Within DFT (r2SCAN), orthorhombic BaPdPtO4 (space group Pnma, orthorhombic) is found to have a volume per atom of 15.5 Å³ per atom. Sb2SeCl (space group R-3m) was studied in r2SCAN+rVV10, where its volume per atom equals 30.0 Å³ per atom. Within r2SCAN+rVV10, LaBiSb2O8 (space group C2) is found to have a volume per atom of 13.0 Å³ per atom. Within DFT (r2SCAN), hexagonal Zr6IrBi2 (space group P-62m, hexagonal) is found to have a volume per atom of 22.6 Å³ per atom. Within r2SCAN+rVV10, RbCu6P2 (space group P4/mmm) is found to have a volume per atom of 16.6 Å³ per atom. Within DFT (r2SCAN), Hf2TaAgCd (space group I4mm) is found to have a volume per atom of 19.7 Å³ per atom. Within hybrid DFT (HSE06), tetragonal CaO2 (space group I4/mmm, tetragonal) is found to have a volume per atom of 12.2 Å³ per atom. Within DFT (r2SCAN), tetragonal LiAlTe2 (space group I-42d, tetragonal) is found to have a volume per atom of 30.2 Å³ per atom. Na2CdSnTe4 (space group I-42m) was studied in r2SCAN+rVV10, where its volume per atom equals 30.8 Å³ per atom. orthorhombic SrHgSi (space group Imma, orthorhombic) was studied in DFT (r2SCAN), where its volume per atom equals 25.8 Å³ per atom. Measurements on SeO2 (P42/mbc) find a volume of 14.75 Å³/atom (286 K, diffraction). downeyite (SeO2) was studied in r2SCAN+rVV10, where its volume per atom equals 14.5 Å³ per atom. trigonal Lu3Al5C6 (space group P31m, trigonal) was studied in r2SCAN+rVV10, where its volume per atom equals 12.8 Å³ per atom. Ra2MoO5 (space group Pna21) was studied in DFT (r2SCAN), where its volume per atom equals 16.6 Å³ per atom. tetragonal ZrTi2O6 (space group P42/mnm, tetragonal) was studied in DFT (r2SCAN), where its volume per atom equals 11.2 Å³ per atom. rhombohedral Th2SiP (space group R-3m, rhombohedral) was studied in DFT (PBEsol), where its volume per atom equals 25.6 Å³ per atom. Experiment gives NaNbO3 (R3c) a volume of 11.93 Å³/atom (84 K, diffraction). rhombohedral NaNbO3 (space group R3c, rhombohedral) was studied in DFT (r2SCAN), where its volume per atom equals 11.9 Å³ per atom.